Within PET-MAD-S 1.6 (machine-learned potential), a (001) slab of Ca2Ir2Al3 (space group C2/m) (12.8 Å thick film) is found to have a surface energy of 1.39 J/m^2.
Within DFT-r2SCAN, Y4Al2O (space group I4/mmm) is found to have a density of states within about 0.2 eV of the Fermi energy of 0.430 states/eV per atom.
Within r2SCAN+SOC, Ca2Pd2Bi (space group C2/c) is found to have a V/N of 23.3 Å3/atom.
ordered SnS1.5Te0.5 (space group C2/m) was studied in HSE06+D3, where its calculated E_gap equals 1.17 eV.
Sc5Al3N8 (space group R-3m) was studied in DFT (LDA) (remark: doubtful: it includes the strain energy of another functional's geometry), where its formation energy per atom equals -2.05 eV/atom.
Mg2Cd4SSe5 (space group P1) was studied in PBEsol+D3(BJ), where its conduction-band effective mass equals 0.13 m₀.
Within DFT-r2SCAN, a neutral C vacancy (VC) (site 3 of 6) in GeSiC3 (space group Cm) (supercell size: 30 atoms) is found to have a density of states within about 0.4 eV of the Fermi energy of 0.130 states/eV per atom.
Ta substituting for Pu in PuOsB2 (space group Pnma) (1 in 8) was studied in rVV10, where its density of states within about 0.4 eV of the Fermi energy equals 1.092 states/eV per atom, its spin polarization near EF equals 76.24 %, its net μ_spin per cell equals 30.25 μB and its highest spin moment of any atom equals 4.068 μB.
Within DFT-PBEsol, Cl substituting for O (site 2 of 3) in NaLi2AsO4 (space group Pmn21) (1 in 16) is found to have a net μ_spin per cell of 1 μB and a highest spin moment of any atom of 0.165 μB.
A (11-20) slab of hexagonal perovskite RbCoCl3 (space group P63/mmc) (6.9 Å thick film) was studied in DFT-HSE06 (remark: doubtful: the cell's symmetry or starting geometry may have kept it from a lower structure), where its E_vac − E_CBM equals 2.91 eV.
Within DFT-HSE06, a neutral Zn vacancy (VZn) (13-fold site) in NiAg2Zn5 (space group I4/mmm) (supercell size: 32 atoms) is found to have a density of states within about 0.4 eV of the Fermi energy of 0.218 states/eV per atom.
Within DFT-PBEsol, a (100) slab of Ti4N3 (space group I4/mmm) (8.4 Å thick film) is found to have a surface energy of 1.71 J/m^2.
A 2D slab of Mg2SeI2 (space group P-3m1) (2-layer) was studied in PBEsol+D3(BJ), where its calculated direct band gap equals 2.891 eV.
A neutral As vacancy (VAs) (site 2 of 2) in Sr8AuAs5 (space group I-4) (28-site supercell, all Δμ = 0 relative to the elemental phases) was studied in DFT-HSE06 (remark: doubtful: it includes the strain energy of another functional's geometry), where its E_form equals 3.33 eV.
Within DFT-HSE06, In-site Ge (GeIn) (next to 3 P and 1 Sb) in In4P2AsSb (space group P3m1) (1 out of 16) is found to have a calculated ε(lowest unoccupied) − ε(highest occupied) of 0.000 eV.
Ti7Cr6 (space group R-3m) was studied in DFT-PBEsol, where its single-crystal elastic constant C33 equals 247.1 GPa, its single-crystal elastic constant C44 equals 32.26 GPa, its Poisson's ratio (Voigt–Reuss–Hill average) equals 0.385, its vL (polycrystal) equals 6.220 km/s, its S-wave velocity of the polycrystalline material equals 2.686 km/s and its θD^el equals 375.8 K.
Within DFT-PBEsol, Ag2Te2Se (space group C2/m) (remark: without LO-TO splitting) is found to have an ω_max(Γ) of 167 1/cm.
A (010) slab of KCaBrI2 (space group P21/m) (9.2 Å thick film) was studied in HISS+SOC, where its VBM depth below vacuum equals 6.90 eV.
Within DFT-HSE06, YTaN2O (space group Pnma) is found to have a calculated E_gap of 2.10 eV. Experimentally, YTaN2O (alloy, Pnma) has a band gap of 2.1 eV (diffuse reflectance).
Se-site S (SSe) (4-fold site) in Ag2SiSe3 (space group P21/c) (1 out of 12) was studied in PBE0, where its calculated largest spacing between adjacent energy levels near the Fermi level equals 2.457 eV and its calculated ε(lowest unoccupied) − ε(highest occupied) equals 2.457 eV.
Within PET-MAD-S 1.6 (machine-learned potential), CaZnP (space group C2/m) is found to have a formation energy per atom of -0.89 eV/atom.
Within DFT-r2SCAN, CaMnF6 (space group Fm-3m) is found to have a highest spin moment of any atom of 2.755 μB.
Within DFT-r2SCAN, the (001) surface of NbW2Mo8 (space group C2/m) (11.9 Å film) is found to have an electron work function of 3.96 eV.
A thin film exposing the (11-20) face of Y2CF2 (thickness: approx. 7 Å, indexing: ordered cell, substitution: Lu for outermost Y) was studied in DFT-PBEsol, where its E_vac − E_CBM equals 2.12 eV.